formula & space group & system & theory & remark & result & measured \\
\hline
YAgTe$_2$ & P$\bar{4}$2$_1$m, tetragonal & neutral silver vacancy defect (v$_{\mathrm{Ag}}$) & DFT-r2SCAN & - & vacancy-induced change in total magnetic moment 0.00 μB & - \\
Ti$_2$In$_2$N & R$\bar{3}$m, rhombohedral & oxygen interstitial defect (O$_{\mathrm{i}}$) & DFT-r2SCAN & - & E$_{bind}$ (single O interstitial) 2.97 eV; partial atomic volume of a single added O atom 5.6 Å3; M$_{tot}$(host cell + one O atom) − M$_{tot}$(host cell) 0.00 μB & - \\
NaBa$_7$(O$_2$)$_8$ & I4mm, tetragonal & - & DFT-PBEsol & the magnetic order is undecided & highest magnetic moment on any atom 0.06 μB; saturation magnetic polarisation J$_s$ 0.03 T; spin polarization ratio at the Fermi energy (absolute value) 70 %; E(lowest non-FM order) − E(FM) 1 meV per magnetic atom & - \\
Li2VO3 & Cmcm & - & r2SCAN+U & - & formation energy -2.5 eV atom⁻¹ & - \\
Sr$_7$MgTa$_{32}$O$_{88}$ & P312, trigonal & - & DFT-HSE06 & - & theoretical band-gap energy 5.0 eV & - \\
Fe$_{11}$Co$_5$ & P4/mmm, tetragonal & - & the RPA on formation and cohesion (on r2SCAN's orbitals) & - & RPA cohesive energy 4.27 eV atom⁻¹ & - \\
Pd$_2$MnAl & I4/mmm, tetragonal & - & DFT-PBEsol & - & G 33 GPa; modulus of elasticity 93 GPa & - \\
MgIrO$_4$ & P2$_1$/c, monoclinic & - & DFT-HSE06 & - & theoretical band-gap energy 0.9 eV & - \\
BeCdGe$_2$As$_4$ & I$\bar{4}$, tetragonal & - & r2SCAN+rVV10 & - & K$_0$ 70 GPa & - \\
Bi$_3$Nb$_{12}$SbO$_{36}$ & Cm, monoclinic & - & r2SCANh & - & V/N 13 A^3/atom & - \\
MgAg$_3$Au$_2$ & R32, rhombohedral & - & DFT-r2SCAN & - & G 31 GPa; modulus of elasticity 84 GPa & - \\
Cu$_2$ZnSnTeSe$_3$ & Cm, monoclinic & - & PBEsol with ACBN0's U's & - & theoretical electronic band gap from the ACBN0 pseudohybrid functional 0.00 eV & - \\
LaPdBi & F$\bar{4}$3m, cubic & - & r2SCAN+rVV10 & - & theoretical band-gap energy 0.4 eV & band gap = 0.05 eV (polycrystal, Arrhenius slope of high-temperature resistivity) \\
Zn2Ta2O7 & C2/m & (001) surface & DFT-r2SCAN & - & surface energy 0.6 J/m² & - \\
Li$_3$BiBr$_6$ & C2, monoclinic & - & DFT-HSE06 & - & theoretical band-gap energy 4.1 eV & - \\
sulvanite-type Cu$_3$TaTe$_4$ & - & - & r2SCAN+rVV10 & - & donor level depth E$_C$ − E$_D$ (hydrogenic model) 175.7 meV; orbit radius of a donor electron in the hydrogenic model 4.4 Å; static permittivity ε$_s$ in the screened Coulomb potential of a point charge 9.2 & - \\
Tb4PTe3 & Cmmm & - & DFT-r2SCAN & - & V/N 28 A^3/atom & - \\
MgCdSeS & Pca2$_1$, orthorhombic & - & DFT-r2SCAN & - & magnetization M 0.0 μ_B/atom & - \\
ZnSnSbAs & Cc, monoclinic & - & derived from HSE06, and from the study of doping limits (r2SCAN+rVV10, against HSE06's band edges) & - & Fermi energy range ΔE$_F$ between the two doping limits 1.00 eV & - \\
S$_8$O & Pca2$_1$, orthorhombic & - & r2SCAN+rVV10 & - & energy gain upon hole self-trapping 0.135 eV; ε$_{STH}$ − ε$_{VBM}$ 0.61 eV & - \\
Y$_{15}$PdAu$_{16}$ & Fm$\bar{3}$m, cubic & - & DFT-r2SCAN & - & min ω$_{opt}$(Γ) 6 1/cm; highest Γ-point phonon frequency without LO–TO splitting 183 1/cm & - \\
beta-PbO & Pbcm & - & DFT-HSE06 & - & theoretical smallest direct gap 3.16 eV & PbO (P4/nmm): smallest direct gap = 2.84 eV (300 K, optical absorption) \\
HfTiIr & Imma, orthorhombic & - & DFT-r2SCAN & - & V/N 17 A^3/atom & - \\
KCaP & P4/nmm, tetragonal & - & DFT-HSE06 & - & theoretical band-gap energy 2.4 eV & - \\